AlSiTaO<sub>6</sub> (space group P4<sub>2</sub>nm) was studied in TM (remark: doubtful: it includes the strain energy of another functional's geometry), where its ΔE<sub>f</sub> equals -2.89 eV/atom.
Within DFT-HSE06, TiBi<sub>2</sub>CaO<sub>6</sub> (space group P-6m2) is found to have a density ρ of 6.689 g/cm³, an average distance from each atom to its closest neighbor of 2.096 Å, a lattice parameter a of 3.733 Å, a c of 12.38 Å and a ⟨d⟩ from the Ti site to its 5 NNs of 2.017 Å.
NbWCd<sub>2</sub>N<sub>4</sub> (space group P-6m2) was studied in PBEsol+DMFT, where its maximum PM-phase persistent d-shell moment equals 0.259 Bohr magnetons, its largest instantaneous d-shell magnetic moment equals 1.571 Bohr magnetons and its mass enhancement m*/m equals 1.188.
Al<sub>6</sub>ScMg (space group P4/mmm) (+1% (001) biaxial strain) was studied in rev-vdW-DF2 (remark: doubtful), where its elastic strain energy equals 1.843 meV/atom.
Within DFT-r2SCAN, InNi<sub>2</sub> (space group Cmcm) (+3% axial strain in the [100] direction) is found to have a mean atomic volume of 13.6 Å³ per atom. When unstrained InNi2 (P63/mmc) is measured, the volume is 12.97 Å³/atom (diffraction).
Within SevenNet-0 (machine-learned potential), BiMg₂KRbSb (space group Amm2) is found to have a Hill shear modulus of 9.31 GPa, a VRH Young's modulus of 23.70 GPa, a maximum phonon frequency at Γ (simulation cell) of 217.2 cm-1, an energy difference ΔE with respect to the Imm2 ordered configuration of -1.272 meV/atom, a ν<sub>VRH</sub> of 0.272 and a polycrystalline longitudinal sound velocity of 2.757 km s⁻¹.
Within DFT-HSE06, HgCdBeS<sub>3</sub> (space group Cm) is found to have an average first-shell bond length around the S site of 2.283 Å.
ordered Zn<sub>2</sub>PBr<sub>0.5</sub>Cl<sub>0.5</sub> (space group I-4) was studied in DFT-PBEsol, where its theoretical lowest direct bandgap equals 1.814 eV.
C2H16Ga9N (space group P21) was studied in DFT (LDA) (remark: doubtful), where its m<sub>h</sub>* (harmonic average over directions) equals 1.248 mₑ.
Ca8Ni3Pb (space group Pm) was studied in DFT-r2SCAN, where its density ρ equals 3.120 g/cm³, its average distance from each atom to its closest neighbor equals 2.818 Å, its lattice parameter a equals 6.259 Å, its unit-cell parameter b equals 3.943 Å, its c equals 15.18 Å and its β (conventional cell) equals 91.46 degrees.
TiAu4 (space group I4/m) was studied in DFT (LDA), where its density of states N(E) averaged over approximately E<sub>F</sub> ± 0.2 eV equals 0.729 states/eV per atom.
Nb<sub>5</sub>TaP<sub>6</sub> (space group Amm2) (-1% (100) biaxial strain) was studied in PET-MAD-S 1.6 (machine-learned potential), where its mean atomic volume equals 15.7 Å³ per atom.
Within DFT-PBEsol, SnPb<sub>3</sub>Te<sub>4</sub> (space group C2/m) ((001) biaxial strain, ε<sub>∥</sub> = +1%, ε<sub>⊥</sub> = 0) is found to have an elastic strain energy of 2.293 meV/atom and an average of the two in-plane principal stresses (tension taken as positive) of 1.107 GPa.
Sn<sub>6</sub>AuAg<sub>2</sub>Ni<sub>3</sub>Pd<sub>3</sub> (space group R3) was studied in PET-OMat-S (machine-learned potential) (remark: without LO-TO splitting), where its top zone-centre optical mode equals 230 cm-1.
Within DFT-r2SCAN, CuNi<sub>6</sub>Ru (space group P4/mmm) is found to have a lattice parameter a of 3.561 Å, a c of 7.033 Å, a density ρ of 9.624 g/cm³ and an average distance from each atom to its closest neighbor of 2.491 Å.
PdSc<sub>5</sub>Ge<sub>4</sub> (space group P4/mmm) was studied in PET-OMat-S (machine-learned potential), where its Hill shear modulus equals 14.25 GPa, its VRH Young's modulus equals 40.35 GPa, its elastic constant C<sub>11</sub> equals 91.49 GPa, its elastic constant C<sub>12</sub> equals 65.70 GPa, its elastic constant C<sub>13</sub> equals 69.69 GPa and its elastic constant C<sub>33</sub> equals 140.1 GPa.
Ti<sub>3</sub>ScN<sub>4</sub> (space group P6<sub>3</sub>/mmc) was studied in DFT-PBEsol, where its mean atomic volume equals 9.7 Å³ per atom.
Within DFT-PBEsol, Sn<sub>3</sub>CdPb<sub>2</sub>S<sub>6</sub> (space group C2/m) (remark: without LO-TO splitting) is found to have a top zone-centre optical mode of 245 cm-1.
Within DFT-HSE06, ZrPb<sub>2</sub>O<sub>2</sub>Se<sub>2</sub> (space group I4/mmm) (+1% axial strain in the [110] direction) is found to have a theoretical band-gap energy of 1.77 eV.
Co<sub>5</sub>Zr<sub>4</sub>Mg (space group P4/mmm) was studied in SevenNet-0 (machine-learned potential), where its elastic constant C<sub>44</sub> equals 26.45 GPa, its ν<sub>VRH</sub> equals 0.416, its polycrystalline longitudinal sound velocity equals 4.858 km s⁻¹, its polycrystalline transverse sound velocity equals 1.845 km s⁻¹ and its Debye temperature from elastic constants equals 245.8 K.
Within optB88-vdW, ordered Cd<sub>0.125</sub>Zn<sub>0.875</sub>S<sub>0.875</sub>Se<sub>0.125</sub> (space group P3m1) is found to have a mean atomic volume of 21.5 Å³ per atom.
Ga<sub>2</sub>AgPd (space group P4/mmm) was studied in DFT-r2SCAN, where its density of states N(E) averaged over approximately E<sub>F</sub> ± 0.2 eV equals 0.275 states/eV per atom.
Within r2SCAN+D3(BJ), C<sub>4</sub>Cl<sub>3</sub>CoO<sub>4</sub>Si (space group R3) (uniaxial ε_[11-20] = +1.5%, ε<sub>⊥</sub> = 0) is found to have an electron effective mass m* of 7.12 mₑ.
Within DFT-r2SCAN, ordered CdS<sub>0.5</sub>Se<sub>0.5</sub> (space group P3m1) is found to have a Hill shear modulus of 15.64 GPa, a VRH Young's modulus of 42.94 GPa, an elastic constant C<sub>11</sub> of 78.18 GPa, an elastic constant C<sub>12</sub> of 47.81 GPa and an elastic constant C<sub>13</sub> of 41.11 GPa.
BaYCuS3 (space group Cmcm) was studied in DFT-r2SCAN, where its lattice parameter a equals 4.011 Å, its unit-cell parameter b equals 13.52 Å, its c equals 10.24 Å, its density ρ equals 4.619 g/cm³ and its average distance from each atom to its closest neighbor equals 2.537 Å.
Within HISS, CuLi<sub>7</sub> (space group Cmmm) (strained +3% in shear between [010] and [100]) is found to have a density of states N(E) averaged over approximately E<sub>F</sub> ± 0.2 eV of 0.366 states/eV per atom, an elastic strain energy of 0.671 meV/atom and a shear stress component of 0.337 GPa.
Re<sub>3</sub>S<sub>4</sub>Se<sub>2</sub> (space group P3m1) was studied in HSE06+D3(BJ), where its density of states N(E) averaged over approximately E<sub>F</sub> ± 0.2 eV equals 0.469 states/eV per atom.
RhReSr<sub>2</sub>O<sub>6</sub> (space group R-3) was studied in DFT-PBEsol (remark: doubtful), where its mean atomic volume equals 12.3 Å³ per atom.
Within MACE-MPA-0 (machine-learned potential), ordered Rb<sub>2</sub>K<sub>4</sub>Sb<sub>0.5</sub>As<sub>0.5</sub>Bi (space group Imm2) (under 4 GPa pressure) is found to have a mean atomic volume of 36.1 Å³ per atom.
Al<sub>3</sub>Ru<sub>4</sub>W (space group I4/mmm) was studied in PET-OMat-S (machine-learned potential), where its elastic constant C<sub>44</sub> equals 114.1 GPa, its ν<sub>VRH</sub> equals 0.280, its polycrystalline longitudinal sound velocity equals 6.216 km s⁻¹, its polycrystalline transverse sound velocity equals 3.436 km s⁻¹ and its Debye temperature from elastic constants equals 473.5 K.
C4H5NO4S (space group P-1) was studied in DD-RSH-CAM, where its theoretical band-gap energy equals 6.86 eV.
Within rev-vdW-DF2, CaAu5Ga2 (space group Immm) is found to have a density of states N(E) averaged over approximately E<sub>F</sub> ± 0.2 eV of 0.396 states/eV per atom.